Within r2SCAN, a (111)-oriented surface of potassium vanadium bromide K2VBr6 [#225] (17.6 Å thick) (remark: doubtful: the run may have ended in a false, metastable or unconverged electronic or spin state) is found to have a calculated energy band gap of 0.00 eV.
Pd2InGa [P4/mmm] was studied in PBEsol, where its calculated energy band gap equals 0.00 eV.
Within BEEF-vdW, intermetallic Ti5WZn2 [#139] is found to have a calculated energy band gap of 0.00 eV.
the hafnium tungsten nitride HfWN [#156] was studied in r2SCAN, where its calculated energy band gap equals 0.00 eV.
A (110)-oriented surface of intermetallic Y5IrZn4 [#123] (4.9 Å thick) was studied in HSE06, where its calculated energy band gap equals 0.00 eV.
Within r2SCAN, a (001)-oriented surface of intermetallic SrCa4Au2 [#11] (8.1 Å thick) is found to have a calculated energy band gap of 0.00 eV.
A (110)-oriented surface of intermetallic Ba2Cd [#139] (17.8 Å thick) was studied in PBEsol, where its calculated energy band gap equals 0.00 eV.
Within HSE06, the (010) surface of CaLa2HfO6 [P21/c] (6.0 Å film) is found to have a calculated energy band gap of 4.27 eV.
Within r2SCAN, a (010)-oriented surface of intermetallic Mn5FeCo6 [#65] (11.9 Å thick) is found to have a calculated energy band gap of 0.00 eV.
Within r2SCAN, SnSiGe2C4 [I212121] is found to have a calculated energy band gap of 1.74 eV.
the manganese copper nitride Mn2Cu2N [#123] was studied in MS1, where its calculated energy band gap equals 0.00 eV.
Within r2SCAN, a (10-11)-oriented surface of intermetallic Ba2Ca7 [#162] (10.1 Å thick) is found to have a calculated energy band gap of 0.00 eV.
Within r2SCAN, a (100)-oriented surface of intermetallic IrCu3 [#129] (4.0 Å thick) is found to have a calculated energy band gap of 0.00 eV.
A (11-20)-oriented surface of intermetallic SrCa2Mg2Ga2 [#166] (12.1 Å thick) was studied in r²SCAN+SOC, where its calculated energy band gap equals 0.00 eV.
A (11-20)-oriented surface of intermetallic MgYbGa4 [#187] (4.4 Å thick) was studied in HSE12s, where its calculated energy band gap equals 0.00 eV.
A (100)-oriented surface of praseodymium titanium germanide PrTiGe [#129] (8.0 Å thick) was studied in PBEsol, where its calculated energy band gap equals 0.00 eV.
Ca2MgMoO6 [Fm-3m] was studied in r²SCANh, where its calculated energy band gap equals 3.19 eV.
Within HISS+SOC, a (11-20)-oriented surface of tantalum vanadium molybdenum carbide TaVMoC2 [#160] (7.6 Å thick) is found to have a calculated energy band gap of 0.00 eV.
Within WC, Ag2GeS3 [Cmc21] is found to have a calculated energy band gap of 0.51 eV. Experiment gives Ag2GeS3 (Cmc21) a band gap of 2.04 eV (powder, UV-vis diffuse reflectance).
Within HSE06, a (11-20)-oriented surface of hafnium zirconium carbide HfZrC [#156] (6.5 Å thick) is found to have a calculated energy band gap of 0.00 eV.
Mg2PtPd3 [Cmmm] was studied in optB88-vdW, where its calculated energy band gap equals 0.00 eV.
the titanium chromium aluminum nitride Ti4CrAlN2 [#187] was studied in LDA, where its calculated energy band gap equals 0.00 eV.
Within MS-B86bl, a (100)-oriented surface of calcium ruthenium rhodium arsenide CaRuRhAs2 [#119] (6.1 Å thick) is found to have a calculated energy band gap of 0.00 eV.
The (111) surface of Pd [Fm-3m] (4.5 Å film) was studied in PBEsol, where its calculated energy band gap equals 0.00 eV. As measured, bulk Pd (Fm-3m) has a band gap of 0 eV (a metal, no gap).
A (100)-oriented surface of intermetallic FeCoPt4Ni2 [#139] (7.6 Å thick) was studied in HSE06, where its calculated energy band gap equals 0.00 eV.
PbGeTeO6 [#149] was studied in r²SCAN+rVV10, where its calculated energy band gap equals 2.66 eV.
intermetallic Cu2CdSnBi2 [#115] was studied in r2SCAN, where its calculated energy band gap equals 0.00 eV.
Within HSE12s, a (11-20)-cut slab of lanthanum iron silicide LaFe2Si (~8 Å thick, indexed on the ordered crystal's axes, outermost Fe replaced by Os) is found to have a calculated energy band gap of 0.00 eV.
Fe9Se7S [F-43m] was studied in PBEsol+DMFT, where its calculated energy band gap equals 0.00 eV.
A (100)-oriented surface of aluminum molybdenum oxide Al2MoO6 [#136] (9.0 Å thick) was studied in HSE12s, where its calculated energy band gap equals 2.09 eV.
AuAlTe2 [I-42d] was studied in PBE0, where its calculated energy band gap equals 1.76 eV.
Within PBEsol, the (11-20) surface of AuBi2Te [R-3m] (4.2 Å film) is found to have a calculated energy band gap of 0.00 eV.